At the r²SCAN+rVV10 level, tetragonal BaAuZnSb₂ (I4̄m2) shows an average volume per atom of 26.9 Å³ per atom. At the DFT (r2SCAN) level, B2 TiNi (Pm-3m) shows an average volume per atom of 13.3 Å³ per atom. When TiNi (P21/m) is measured, the volume is 13.64 Å³/atom (diffraction). At the r²SCAN+D4 level, Te2BrCl (C2/m) shows an average volume per atom of 32.3 Å³ per atom. At the DFT (r2SCAN) level, orthorhombic vanadium diantimonide (Pnnm) shows an average volume per atom of 24.0 Å³ per atom. Measurements on VSb2 (I4/mcm) find a volume of 20.18 Å³/atom (293 K, diffraction). At the r²SCAN+rVV10 level, cubic SBr₃Cl (I4̄3m) shows an average volume per atom of 27.9 Å³ per atom. At the DFT (r2SCAN) level, orthorhombic Au₂In (Pnma) (non-spin-polarized) shows an average volume per atom of 19.5 Å³ per atom. At the DFT (r2SCAN) level, tetragonal Si₃O₄F₄ (I4̄2d) shows an average volume per atom of 16.5 Å³ per atom. According to DFT (r2SCAN), TaNiIr2 (Ama2) has an average volume per atom of 14.0 Å³ per atom. According to DFT (r2SCAN), cubic GdRu (Pm3̄m) has an average volume per atom of 19.9 Å³ per atom. At the DFT (r2SCAN) level, Fe3Co4Si (I4/mmm) shows an average volume per atom of 11.2 Å³ per atom. At the r²SCAN+rVV10 level, tetragonal MgB₂Se₄ (I4̄) shows an average volume per atom of 19.4 Å³ per atom. According to r²SCAN+rVV10, KHgBi (P-6m2) has an average volume per atom of 36.8 Å³ per atom. According to DFT (r2SCAN), cubic VRu₄Be₃ (Im3̄m) has an average volume per atom of 11.4 Å³ per atom. According to r²SCAN+rVV10, trigonal CuZr₂NbS₆ (P312) has an average volume per atom of 19.1 Å³ per atom. According to DFT (r2SCAN), monoclinic Cs₂Ag₂F₉ (C2/m) has an average volume per atom of 22.8 Å³ per atom. At the r²SCAN+U level, rhombohedral manganese(IV) oxide (R3̄m) shows an average volume per atom of 11.0 Å³ per atom. When MnO2 (P42/mnm) is measured, the volume is 9.26 Å³/atom (diffraction). According to DFT (r2SCAN), CsCl-type CaHg (Pm-3m) has an average volume per atom of 26.5 Å³ per atom. At the r²SCAN+U level, tetragonal CrMoH₂Cl₄ (P4/m) shows an average volume per atom of 19.1 Å³ per atom. According to DFT (r2SCAN), monoclinic Li₅SeS₂ (C2/m) has an average volume per atom of 17.4 Å³ per atom. At the r²SCAN+rVV10 level, orthorhombic RbGaSnTe₄ (Ama2) shows an average volume per atom of 38.8 Å³ per atom. According to DFT (PBEsol), YCI (C2/m) has an average volume per atom of 24.2 Å³ per atom. As measured, YCI (C2/m) has a volume of 24.03 Å³/atom (diffraction). According to r²SCAN+U, orthorhombic Mn₂MoO₂(BO₃) (Pbam) has an average volume per atom of 11.0 Å³ per atom. At the HSEsol level, triclinic CsGaGe₂Te₆ (P1) shows an average volume per atom of 35.0 Å³ per atom. According to r²SCAN+rVV10, monoclinic Eu₃HSCl₅ (Cm) has an average volume per atom of 25.2 Å³ per atom.